DFT results

- SrCa₂P₂ (space group P3̄m1): PBEsol highest Gamma-point phonon wavenumber of the calculated cell 267.5 cm⁻¹
- Ta₂RhCo (space group P4/mmm): PET-OMat-S (machine-learned potential) volume 15.1 Å³ per atom
- K₂SCl₆ (space group Fm3̄m): PET-MAD-S 1.6 (machine-learned potential) volume 25.5 Å³ per atom
- In3Ga2Al2Sb7 (space group I-4m2): HSE06 crystallographic density Dx 5.220 g/cm3, avg. NN distance rNN 2.719 Å, a-axis lattice constant 4.465 Å, c lattice constant 44.37 Å, mean distance d_avg of the 4 nearest atoms from the Sb site 2.739 Å
- Sr₂CuO₂F₂ (space group I4/mmm): r²SCAN volume 14.1 Å³ per atom
- Ag₂HgBr₂I₂ (space group P1): HSE06 volume 36.7 Å³ per atom
- TiTaRe₂ (space group Pmmm): LDA volume 15.1 Å³ per atom
- calcium pyrovanadate (Ca₂V₂O₇) (space group P1̄), uniaxially strained by +3% along [010]: r2SCAN+D3(BJ) ε∞ (isotropic average) 3.732, n_avg (long-wavelength limit, mean over directions) 1.932
- GaAlSb2 (space group Pmn21): PBEsol calculated bandgap energy 0.43 eV
- Sc₂ZrS₄ (space group Cmmm): PBEsol formation energy from the elements -1.94 eV atom⁻¹
- ZnN₆ (space group P2₁/c), uniaxially strained by +0.75% along [010]: HSE06+D3(BJ) calculated minimum vertical band gap 5.385 eV
- molybdenum diphosphide (MoP₂) (space group C2/m), same cell size and shape as NbP₂: r2SCAN+SOC average DOS within approximately ±0.2 eV of the Fermi level 0.341 states/eV per atom
- Cd₃PBrI₂ (space group Pm), uniaxially strained by -0.75% along [010]: mTASK calculated minimum vertical band gap 2.837 eV
- L12 Fe₃Ge: r²SCAN lowest zone-centre optic mode frequency (negative when imaginary) 194.6 cm⁻¹
- gallium sesquioxide (Ga₂O₃) (space group R3̄): LDA volume 10.2 Å³ per atom; vs experiment: Ga2O3 (C2/m): volume = 10.44 Å³/atom (273 K, diffraction)
- BaGeF₄ (space group P4/mmm): HSE06+BSE refractive index at 589 nm including excitonic effects 1.933